DFT results

Calculations on AgPbTeF (P4/nmm) with GGA-PBEsol yield a volume of 21.8 Å3/atom.
With HSE06 hybrid DFT, we obtain for Hg₃ZrSe₂Br₆ (P2₁/c) a volume of 32.3 Å3/atom. When it is measured, the volume is 29.88 Å³/atom (diffraction).